We ran r2SCAN+rVV10 on orthorhombic Nd2 Te5 (Cmcm, #63) and found that its volume is 31.1 Å³ per atom. Measurements on it find a volume of 30.62 Å³/atom (diffraction).
When the (100) facet of D03 TaW₃ (outermost layer a half-occupied layer of TaW, subsurface 2 W) is calculated with r2SCAN, the tensile surface stress averaged over directions is 2.9 N/m.
We ran HSE06 on the (10-14) surface of LiTbSe2 (R-3m) (ending in LiTbSe2 over LiTbSe2, from the bulk band edges) (remark: 4f levels left out) and found that its electron affinity is 3.17 eV.
When Pr on Na's site in NaHf2(AsO4)3 (R-3c) (in the growth that favours it most) is calculated with r2SCAN with HSE06 band edges, the formation energy with Fermi level at valence band top (charge +2) is -4.23 eV, the formation energy with Fermi level at valence band top (charge +1) is -0.06 eV, the formation energy with Fermi level at valence band top (charge 0) is 2.76 eV, the formation energy with Fermi level at valence band top (charge -1) is 7.63 eV and the formation energy with Fermi level at valence band top (charge -2) is 10.95 eV.